Ni2Be3Si [R3m] by r²SCAN → computed Eg 0.0 eV
Zn₂SnSiAs₄ [I-4, tetragonal] by HSE06 → computed Eg 1.4 eV
Na₅Ca₄(AsO₄)₄F [I-4, tetragonal] by HSE06 → computed Eg 5.7 eV
SbAsSe₂S [P2₁/c, monoclinic] by HSE06 → computed Eg 1.9 eV
CdSi₇As₂ [I-4m2, tetragonal] by HSE06 → computed Eg 0.4 eV
titanium oxide Ti₂O₃ [P2₁/c, monoclinic] by r2SCAN+U → computed Eg 1.1 eV; vs observed: Ti2O3 (α, R-3c): band gap 0.1 eV (approximate value)
Ga(SeO₄)F [C2/c, monoclinic] by HSE06 → computed Eg 5.1 eV
(NO)(PF₆) [P-1, triclinic] by r2SCAN+rVV10 → computed Eg 3.0 eV
lead tin sulfide PbSnS₂ [P2₁/c, monoclinic] by HSE06 → computed Eg 1.5 eV; vs observed: PbSnS2 (Pnma): optical gap 1.05 eV
monoclinic ZrO2 [P21/c] by an optimally tuned hybrid with spin-orbit coupling → computed Eg 5.7 eV; vs observed: band gap 5.5 eV
titanium tin oxide TiSn₃O₈ [Immm, orthorhombic] by DD-RSH-CAM with spin-orbit coupling → computed Eg 4.9 eV
ErBO₃ [P-1, triclinic] by HSE06 (remark: 4f levels left out) → computed Eg 6.9 eV
indium gallium hafnium oxide In₂Ga₂Hf₅O₁₆ [C2/m, monoclinic] by r²SCAN → computed Eg 3.9 eV
defect chalcopyrite CdGa₂Te₄, start: r²SCAN by GW (G0W0 from r2SCAN) → computed Eg 2.3 eV
manganese palladium platinum oxide MnPdPt₂O₆ [Cmmm, orthorhombic] by r2SCAN+U → computed Eg 0.9 eV
Al₂SiO₄F₂ [P4₂/mnm, tetragonal] by HSE06 → computed Eg 7.7 eV
calcium titanium oxide CaTiO₃ [R3c, rhombohedral] by r²SCAN → computed Eg 3.2 eV; vs observed: CaTiO3 (Pnma): band gap 3.24 eV (powder, diffuse reflectance)
Ag₂CdGeTe₄ [I-42m, tetragonal] by HSE06 → computed Eg 0.5 eV
Ga₃Si₂As₃ [R3m, rhombohedral] by DD-r2SCANH with spin-orbit coupling → computed Eg 0.8 eV
ZnPdO2 [P42/mmc] by r²SCAN → computed Eg 0.5 eV
HgSiN₂ [I-42d, tetragonal] by DD-RSH-CAM with spin-orbit coupling → computed Eg 1.9 eV
Li2BeSiS4 [P-42c] by r²SCAN → computed Eg 3.4 eV
Ga₄SiS₄ [I-4, tetragonal] by HSE06 → computed Eg 3.0 eV
Sc₂SbI₂ [P-3m1, trigonal] by r²SCAN → computed Eg 0.0 eV